We ran rSCAN on TlK2RbBr4 (P2/m) (remark: doubtful: it includes the strain energy of another functional's geometry) and found that its E<sub>f</sub> is -1.80 eV/atom.
We ran DFT (PBEsol) on tetragonal LaYV<sub>2</sub>O<sub>8</sub> (#82) and found that its compression modulus is 144 GPa.
When rhombohedral PdRuF<sub>6</sub> (#148) ((0001) biaxial strain, ε = -0.5%) is calculated with DFT (PBEsol) (remark: without LO-TO splitting), the highest phonon wavenumber at q = 0 (without LO–TO splitting) is 556 cm⁻¹.
When orthorhombic CoRh<sub>3</sub>Fe<sub>2</sub>Ga<sub>2</sub> (#69) is calculated with MACE-MPA-0 (machine-learned potential), the G<sub>VRH</sub> is 75.47 GPa, the polycrystalline Young's modulus (Hill) is 202.4 GPa, the maximum zone-centre vibrational frequency of the computational cell is 265.2 cm⁻¹, the mixing energy relative to Co<sub>2</sub>FeGa and Rh<sub>2</sub>FeGa in the P4/mmm structure is 22.66 meV/atom, the Poisson's ratio (Hill) is 0.341 and the longitudinal acoustic velocity (polycrystalline average) is 5.723 km s⁻¹.
We ran hybrid DFT (HSE06) on trigonal MgScTa (#156) and found that its theoretical bandgap energy is 0.00 eV.
We ran DFT (r2SCAN) on rock-salt CaO (Fm-3m) (-3% biaxial strain in the (111) plane, other dimensions held) and found that its E<sub>strain</sub> is 24.89 meV/atom and its average in-plane stress (σ<sub>xx</sub> + σ<sub>yy</sub>)/2 (tensile > 0) is -9.785 GPa.
When rhombohedral TlInBi<sub>2</sub>S<sub>4</sub> (#166) (1/1 SL) is calculated with PET-OMat-S (machine-learned potential), the E<sub>f</sub> is -0.39 eV/atom.
We ran DFT (r2SCAN) on orthorhombic LaAlTa<sub>2</sub>O<sub>8</sub> (#65) and found that its average volume per atom is 12.5 Å3/atom.
When tetragonal SrPdGe<sub>3</sub> (#107) is calculated with N12, the average volume per atom is 20.0 Å3/atom.
When trigonal NaLiBe<sub>2</sub>Sb<sub>2</sub> (#164) (+3.6% strain along [11-20], no Poisson relaxation) is calculated with GW (G0W0 from HSE06), the theoretical E<sub>g</sub>^dir is 1.987 eV.
When monoclinic silicon(IV) oxide (#14) (-2.4% equibiaxial strain in (001), other strain components zero) is calculated with optPBE-vdW, the theoretical bandgap energy is 5.68 eV. As measured, unstrained SiO2 (amorphous, fused silica) has a band gap of 9.0 eV (298 K).
When triclinic ZnTlAlSeTe<sub>3</sub> (#1) is calculated with DFT (PBEsol), the Debye temperature Θ<sub>D</sub> from the average sound velocity is 176.6 K.
When Ga2PAs (P3m1) (-0.5% biaxial strain in the (0001) plane) is calculated with vdW-DF2, the theoretical bandgap energy is 0.00 eV. As measured, unstrained Ga2PAs (alloy, F-43m) has a band gap of 2.0 eV (300 K).
We ran vdW-DF-C09 on rhombohedral carbon (#166) and found that its average volume per atom is 8.7 Å3/atom. Experiment gives C (Fd-3m) a volume of 5.67 Å³/atom (diffraction).
When monoclinic Cu<sub>2</sub>CdGeTe<sub>2</sub>Se<sub>2</sub> (#5) is calculated with DFT (PBEsol), the E<sub>f</sub> is -0.21 eV/atom.
We ran DFT (LDA) on Al2Ga3N3O3 (Pmm2) and found that its mixing energy relative to Al<sub>5</sub>N<sub>3</sub>O<sub>3</sub> and Ga<sub>5</sub>N<sub>3</sub>O<sub>3</sub> in the Pmm2 structure is 26.95 meV/atom.